## Rb2IrF6 (P-3m1)
r²SCAN results
computed direct band gap: 0.63 eV

## KBiFe2O5 (Cmc21)
r2SCAN+rVV10 results
density ρ: 5.60 g/cc
ΔE vs. competing phases: 35 meV/atom
cohesive energy: 4.71 eV/atom

## antifluorite Na2Se (Fm-3m), no spin
r²SCAN results
computed VBM–CBM gap: 2.7 eV

## LiCuS (P4/nmm)
r2SCAN+rVV10 results
average volume per atom: 17 Å³/atom

## Ti2Co3Si2 (R3m)
r²SCAN results
computed VBM–CBM gap: 0.0 eV

## baddeleyite-type tantalum oxide nitride
r2SCAN+rVV10 results
average volume per atom: 11 Å³/atom
observed: volume 10.66 Å³/atom (diffraction)

## Sc7AlC6 (R3)
r2SCAN+rVV10 results
average volume per atom: 13 Å³/atom

## rubidium tribromoplumbate (Pnma)
r²SCAN results
electronic contribution to the dielectric constant from r2SCAN: 3.82

## DyPtGe (Pnma)
GGA-PBE results
density ρ: 12.14 g/cc
ΔE vs. competing phases: 6 meV/atom
total DOS at the Fermi energy: 0.44 per eV per atom

## RbCaN (P4/nmm)
r²SCAN results
E_f: -0.3 eV/atom

## YbMgSn (Pnma)
r²SCAN results
G: 31.4 GPa
Young's modulus: 77 GPa

## HoIn (Pm-3m)
r²SCAN results
density ρ: 9.00 g/cc
ΔE vs. competing phases: 9 meV/atom
total DOS at the Fermi energy: 0.46 per eV per atom

## CoPdCl4 (P2/m)
r2SCAN+U results
average volume per atom: 23 Å³/atom

## NaLiFe2Te4 (I-42m)
r2SCAN+rVV10 results
average volume per atom: 31 Å³/atom

## GdTi2B6 (Pmma)
GGA-PBE results
density ρ: 5.87 g/cc
cohesive energy: 6.55 eV/atom
total DOS at the Fermi energy: 0.27 per eV per atom

## YAl2Si2 (P-3m1)
GGA-PBE results
average volume per atom: 20 Å³/atom
observed: volume 20.06 Å³/atom (diffraction)